MnPd (space group P4/mmm, #123) (biaxially strained by +2% in the (001) plane) was studied in HSE (remark: not the ground state), where its net magnetic moment μ equals 2.36 μB/atom.

UCdO4 (space group R-3m) (+1.5% biaxial strain in the (0001) plane) was studied in mBEEF, where its directionally averaged hole effective mass (harmonic mean) equals 1.633 m_0, its E_strain equals 3.132 meV atom⁻¹ and its average in-plane stress (tensile positive) equals 2.631 GPa.

Within PET-OMat-S (machine-learned potential), Zr4Ni4Si3Ge (space group Pm) is found to have an atomic volume of 15.2 Å³/atom.

Ta6NbWC4N4 (space group Fmm2) (+2% uniaxial strain along [010], other dimensions held) was studied in r²SCAN, where its DOS near EF (about ±0.4 eV) equals 0.432 states/eV per atom, its E_strain equals 8.003 meV atom⁻¹ and its stress along the uniaxial loading direction (positive for tension) equals 11.38 GPa.

NiCuAl2 (space group P4/mmm, #123) (biaxially strained by -1% in the (001) plane) was studied in DFT-LDA, where its theoretical E_gap equals 0.00 eV.

LuAuO2 (space group R-3m) was studied in DFT-LDA, where its directionally averaged hole effective mass (harmonic mean) equals 0.425 m_0.

MgHf2B6 (space group P6/mmm, #191) was studied in TPSS, where its atomic volume equals 9.7 Å³/atom.

Within rVV10, C40H60N2O6 (space group P-1, #2) (1 GPa) is found to have a longest N–neighbour distance in the first coordination sphere of 1.473 angstrom.

Experimentally, unstrained In6S7 (P21/m) has a volume of 22.86 Å³/atom (diffraction). In6S7 (space group P21/m, #11) (biaxially strained by -0.75% in the (001) plane) was studied in MACE-MPA-0 (machine-learned potential), where its atomic volume equals 23.9 Å³/atom.

In5AlP2As4 (space group P4mm, #99) (+2% axial strain in the [110] direction) was studied in PET-OMat-S (machine-learned potential), where its atomic volume equals 22.9 Å³/atom.

CaIn2Te4 (space group I422, #97) (biaxially strained by -4.5% in the (001) plane) was studied in r²SCAN, where its directionally averaged hole effective mass (harmonic mean) equals 0.423 m_0, its E_strain equals 26.95 meV atom⁻¹ and its average in-plane stress (tensile positive) equals -3.018 GPa.

Within GGA-PBEsol, FeNbF6 (space group Fm-3m, #225) (FM) is found to have a ΔHf of -2.58 eV atom⁻¹.

Cs2NiTeO6 (space group P-3m1, #164) (12 GPa) was studied in HSE, where its atomic volume equals 14.8 Å³/atom.

BaCr2O5 (space group Pmmn, #59) (+4.5% axial strain in the [001] direction) was studied in HISS, where its net magnetic moment μ equals 0.00 μB/atom.

Within PBEsol+SOC, Nd2InNO3 (space group I4mm, #107) is found to have a largest local magnetic moment (spin contribution) of 2.822 Bohr magnetons and a maximum absolute m_orb over all atomic sites of 1.985 Bohr magnetons.

Within SG4, ZrNb2Al4 (space group I4/mmm, #139) is found to have a reflectance at 589 nm of 52.31 %, a n(589 nm) of 3.578, an absorption index k at 589 nm of 3.008, a n(193 nm) of 1.747 and an absorption index k at 193 nm of 2.817.